Computed values

| Compound | Space group | System | Functional | Remark | Result | experimental value |
|---|---|---|---|---|---|---|
| HgIn4P4S | Cm | - | r²SCAN+rVV10 | - | D_calc 5.31 g/cm³; decomposition energy (negative if stable) 20 meV/atom; atomisation energy per atom 3.20 eV atom⁻¹ | - |
| Ca2Nb2O7 | C2/m | - | r2SCAN meta-GGA | - | formation energy from the elements -3.17 eV atom⁻¹ | Ca2Nb2O7 (P21): formation enthalpy = -3.153 eV/atom (298.15 K) |
| Pr2SbO2 | I4/mmm | wavelength: 555, thickness: 200 | DFT (PBEsol) | - | CIELAB a* 0.00; b* -18; C*ab 18; solar absorptivity of a planar surface 54 %; visible light transmittance of a film 200 nm thick 47 %; width of the hyperbolic energy window 1.55 eV | - |
| Ca3NiSn3 | C2/m | (20-1) surface, no spin | DFT-LDA | - | specific surface energy 0.60 J m-2 | - |
| ScHfTi2Sb2 | I4mm | - | DFT (PBEsol) | - | atomic volume 19.9 A^3/atom | - |
| LuZn3N3 | P63/mmc | - | HSE06 hybrid DFT | without LO-TO splitting | highest-frequency Γ mode without LO–TO splitting 621 1/cm | - |
| Lu2O2S | P-3m1 | - | r2SCAN meta-GGA | - | atomic volume 15.5 A^3/atom | - |
| Zr4TiN5 | I4/m | (310) surface | r2SCAN meta-GGA | - | E_vac − EF 2.21 eV | - |
| Ba3Hf2O7 | I4/mmm | - | r²SCAN+rVV10 | - | D_calc 7.78 g/cm³; decomposition energy (negative if stable) -1 meV/atom; atomisation energy per atom 6.92 eV atom⁻¹ | - |
| Cu2GaBS4 | I-4 | - | at 0 K, r²SCAN | - | largest component of the clamped Pockels tensor 2.15 pm/V; highest ratio of constant-strain n³r to relative permittivity along the field 4.66 pm/V; clamped Pockels figure of merit n³r maximised over direction 44.2 pm/V | - |
| CuAl3P2Se2 | P-4m2 | - | HSE06 hybrid DFT | - | lattice thermal conductivity (LTC) along the highest-LTC direction, HSE06-BTE, 300 K 10.73 W/m-K | - |
| Zr6FeTe2 | P-62m | - | r2SCAN meta-GGA | - | ωp,mid/ωp,max (principal values) 0.37; solar absorptivity of a planar surface 44 %; visible light transmittance of a film 10 nm thick 22 %; plasmonic quality factor −ε1/ε2 at 633 nm 0.00; optical reflectivity at a wavelength of 633 nm 54 %; polarization-dependent reflectance difference (633 nm) 6 points | - |
| CaAg2O4 | I41/a | - | r²SCAN+U | - | calculated Eg 1.33 eV | - |
| hexagonal WC | - | - | r2SCAN meta-GGA | - | majority-minus-minority spin polarisation of the current 0.00 %; minimum plasma frequency over all directions 3.15 eV; ωp (maximum over directions) 3.16 eV; resistivity–MFP product 28.1 10⁻¹⁶ Ω m²; ρ × λ (best axis) 26.8 10⁻¹⁶ Ω m²; highest ρλ among the transport axes 31.2 10⁻¹⁶ Ω m² | - |
| Fe2Ga3Ge | Fd-3m | - | r2SCAN meta-GGA | - | incompressibility 91 GPa | - |
| Sc3MgIn | Cmcm | (001) slab | r2SCAN meta-GGA | - | E_vac − EF 3.64 eV | - |
| Nb5In | Cmmm | (131) slab | r2SCAN meta-GGA | - | E_vac − EF 4.50 eV | - |
| VCoSb | F-43m | - | r²SCAN+DMFT at 600 K with a fixed double counting, paramagnetic, with an assumed rate for phonons | - | DMFT resistivity at 600 K 203 μΩ cm; thermoelectric power calculated within DMFT at 600 K -47.8 μV K⁻¹ | - |
| Ti5AlSb2 | I4/mcm | (001) slab | r2SCAN meta-GGA | - | E_vac − EF 3.66 eV | - |
| B2 YCd | Pm-3m | - | anisotropic Eliashberg theory in r²SCAN | - | anisotropic Migdal–Eliashberg critical temperature Tc (r²SCAN, SOC-corrected where applicable) 0.1 K | - |
| Mg2CdZnO4 | I-42m | - | HSE06 hybrid DFT | - | formation energy from the elements -1.97 eV atom⁻¹ | - |
| B1 HfC | - | - | fully quasi-harmonic phonons in HSE06 (with r²SCAN's k-mesh correction) | - | mean linear thermal expansivity at T = 300 K from fully quasi-harmonic HSE06 phonons 5.6 ×10⁻⁶ K⁻¹ | linear thermal expansion coefficient = 6.59 10⁻⁶/K (polycrystal, 298 to 885 K, interferometric dilatometry) |
| Sn2O3 | P21/c | temperature: 300 | Boltzmann equation in r²SCAN+rVV10 | - | average κL at 300 K (BTE, r2SCAN) 9.01 W/m-K; lattice contribution to the thermal conductivity along the least conducting axis at 300 K, calculated by solving the BTE with the r²SCAN functional 3.01 W/m-K; ratio of the largest to the smallest principal lattice thermal conductivity at 300 K in r2SCAN with van der Waals interactions 4.54; mean fractional phonon linewidth ⟨Γ/ω⟩ at T = 300 K from vdW-corrected r²SCAN 1.0 %; fraction of the phonon thermal conductivity carried by interband tunneling at 300 K (r2SCAN BTE) 2.00 % | - |
| RbPbIO6 | P6322 | gap: own, wavelength: 589, thickness: 500 | r²SCAN with independent particles and r²SCANh's gap, where absorption reaches 1 per μm | by direct transitions alone, 0.86 eV above the indirect gap | E(α = 1 μm⁻¹) 3.80 eV | - |
| TaSiAs | P4/nmm | - | r2SCAN meta-GGA | - | width of the hyperbolic energy window 0.00 eV; C*ab 4; CIELAB lightness 74.6; CIELAB a* 2; b* -3; lowest of the three principal plasma energies 2.71 eV | - |
| V2SiO5 | Fddd | - | r²SCAN+U | without scattering by spins | κph,a (300 K, r2SCAN+U BTE) 16.96 W/m-K; lattice thermal conductivity along the b axis at 300 K (BTE, r2SCAN+U) 15.78 W/m-K; lattice thermal conductivity along the c axis at 300 K (BTE, r2SCAN+U) 6.87 W/m-K; lattice thermal conductivity along the most conductive direction at 300 K (BTE, r2SCAN+U) 16.96 W/m-K; r2SCAN+U BTE mean phonon thermal conductivity at 300 K neglecting phonon-isotope scattering 13.22 W/m-K | - |
| Mg30MnCrO32 | P4/mmm | - | r²SCAN+U | - | phonon mean free path at 50% cumulative lattice thermal conductivity at 300 K (BTE, r2SCAN+U) 321.8 nm; four-phonon contribution to the total scattering rate of heat-carrying phonons at 300 K (BTE, r2SCAN+U) 3.0 % | - |
| Pb2Ti3O8 | C2/m | - | r²SCAN+rVV10 | - | min. optical phonon freq. 76 1/cm; maximum phonon frequency ω_max at Γ (with NAC) 713 1/cm | - |
| Ag2GaBO4 | I-4 | - | HSE06 hybrid DFT | - | formation energy from the elements -1.38 eV atom⁻¹ | - |
| LaSe2 | P21/c | (100) slab | r2SCAN meta-GGA | - | VBM depth below vacuum 5.33 eV | - |
| BiSc3Te2 | Immm | (105) surface | r²SCAN+rVV10 | - | specific surface energy 0.68 J m-2 | - |
| ordered CdTe0.25Se0.75 | P-43m | - | B3LYP | - | atomic volume 32.0 A^3/atom | - |